Calculations on alpha-MgH2 with PBE yield a formation energy of -0.18 eV/atom. As measured, it has a formation enthalpy of -75.3 kJ/mol (298.15 K). With derived from a Pourbaix diagram (r2SCAN+U, with tabulated energies of ions and oxides), we obtain for BaCo2(PO4)2 (R-3) a largest driving force per Co atom to decompose in water at pH 0 from 1.23 to 1.8 V of 1.25 eV. Calculations on Pd3Hg3Pb4 (No. 229) with r2SCAN yield a volume of 23.5 Å³/atom. Calculations on Rb2MnSe2 (No. 72) with r2SCAN+rVV10 yield a bulk modulus of 24 GPa.